How well do first-principles methods describe C6I6 (P21/c)?

Bulk modulus. Calculations give 16 GPa with r2SCAN+rVV10. In the lab it is 10.3 GPa (high-pressure powder X-ray diffraction).

Volume. Calculations give 24.99 Å³/atom with rVV10, 25.43 Å³/atom with r2SCAN+D3(BJ), 24.86 Å³/atom with MACE-MPA-0+D3(BJ) (machine-learned potential), 25.68 Å³/atom with r2SCAN+D3(BJ)-ATM, 24.93 Å³/atom with r2SCAN+rVV10, 22.35 Å³/atom with PET-OMAD-S+D3(BJ) (machine-learned potential) and 26.98 Å³/atom with HSE06+D3. Experiment gives 25.07 Å³/atom (100 K, diffraction).